DFT results

rhombohedral Al2 C1 S1 (R3m), (11-20) surface, 8.6 Å thick film; PBE; valence band maximum below the vacuum level 4.6 eV
rhombohedral Bi2Se3 (R-3m), sheet, 3-layer slab; PBEsol+D3(BJ); valence band maximum below the vacuum level 5.3 eV
orthorhombic S4 Sn1 Ti1 (Imma), (110) surface, 5.1 Å thick film; HSE06; valence band maximum below the vacuum level 6.7 eV
monoclinic ordered Sb2Se1.5Te1.5 (Cm), sheet, 2-layer slab; HSE06@PBE (remark: doubtful); valence band maximum below the vacuum level 4.8 eV
trigonal Ag2 Ba1 S2 (P-3m1), (11-20) surface, 8.8 Å thick film; PBEsol; valence band maximum below the vacuum level 4.1 eV
tetragonal SrHfO3 (I4/mcm), (100) surface, 11.4 Å thick film; PBE; valence band maximum below the vacuum level 6.1 eV
N1 Sc1, (001) film, ~9 Å thick, outermost Sc replaced by In; LDA; valence band maximum below the vacuum level 4.4 eV
corundum-type In2O3, (0001) surface, 9.7 Å thick film; HSE06; valence band maximum below the vacuum level 7.5 eV; vs experiment: In2O3 (Ia-3): ionisation energy 8.15 eV
monoclinic ordered Sc0.5In0.25Al0.25N (C2/m), (010) surface, 6.4 Å thick film; PBE; valence band maximum below the vacuum level 3.9 eV
trigonal Ca1 Mg2 Sb2 (P-3m1), (10-11) surface, 17.7 Å thick film; HSE06; valence band maximum below the vacuum level 5.3 eV
orthorhombic GeS, sheet, 3-layer slab; rev-vdW-DF2; valence band maximum below the vacuum level 5.1 eV; vs experiment: GeS (orthorhombic layered, Pnma): ionisation energy 5.74 eV (XPS)
monoclinic La1 O6 Sc2 Y1 (Cm), (010) surface, 3.4 Å thick film; LDA; valence band maximum below the vacuum level 5.5 eV
orthorhombic H1 In1 O2 (Pmn21), (100) surface, 8.2 Å thick film; PBE; valence band maximum below the vacuum level 6.2 eV
rhombohedral Sb2 Se1 Te2 (R3m), sheet, 3-layer slab; HSE06 (remark: doubtful); valence band maximum below the vacuum level 5.5 eV
rhombohedral Bi2 Ge1 Se2 Te2 (R-3m), (10-11) surface, 3.6 Å thick film; optB88-vdW; valence band maximum below the vacuum level 4.7 eV
SrCaSi (Pnma), (001) surface, 9.0 Å film; PBE; valence band maximum below the vacuum level 1.6 eV
trigonal Al1 As3 Ga1 In1 (P3m1), (11-20) surface, 8.2 Å thick film; HSEsol; valence band maximum below the vacuum level 5.6 eV
SnO (Pmn21), sheet, 4 layers; PBE+D3(BJ); valence band maximum below the vacuum level 4.9 eV; vs experiment: SnO (P4/nmm): ionisation energy 4.65 eV (film, p-type, measured in air, photoelectron spectroscopy in air)
cubic Cd1 O1 (F-43m), (110) surface, 5.5 Å thick film; r2SCAN+D4; valence band maximum below the vacuum level 5.7 eV
monoclinic Ge1 N4 Sn2 (P21/m), (010) surface, 6.6 Å thick film; r2SCAN+D3(BJ); valence band maximum below the vacuum level 6.1 eV
Pd1 S2, sheet; r2SCAN; valence band maximum below the vacuum level 5.7 eV
ε-InSe (P-6m2), sheet, 3-layer slab; r2SCAN+rVV10; valence band maximum below the vacuum level 5.8 eV
cubic Co1 Si1 V1 (F-43m), (110) surface, 11.5 Å thick film; r2SCAN; valence band maximum below the vacuum level 4.5 eV
BiSbTe3 (R3m), sheet, 2 layers; LDA; valence band maximum below the vacuum level 5.1 eV
zinc-blende GaAs (F-43m), (110) surface, 6.1 Å thick film; HSE06@PBE; valence band maximum below the vacuum level 5.4 eV; vs experiment: ionisation energy 5.5 eV (zinc blende, single crystal, (110) face, cleaved in UHV)
monoclinic Al1 B1 N2 (Cm), (010) surface, 6.7 Å thick film; PBEsol; valence band maximum below the vacuum level 4.9 eV
GaAlPSb (R3m), (11-20) surface, 8.3 Å film; PBE+D3; valence band maximum below the vacuum level 5.0 eV
scheelite LaNbO4, (001) surface, 8.6 Å thick film; PBE0@PBE; valence band maximum below the vacuum level 8.4 eV
GaSb, (110) film, about 11 Å thick; PBE; valence band maximum below the vacuum level 4.5 eV
Sn3SSeTe (P3m1), (11-20) surface, 6.4 Å film; HSE06; valence band maximum below the vacuum level 4.7 eV
monoclinic O2 Si1 (Cc), (010) surface, 13.2 Å thick film; PBEsol; valence band maximum below the vacuum level 6.6 eV; vs experiment: O2 Si1 (amorphous): ionisation energy 9.4 eV
orthorhombic ordered Sn0.5Ge0.5Se (Pmc21), sheet, 1 monolayer; LDA (remark: doubtful); valence band maximum below the vacuum level 5.1 eV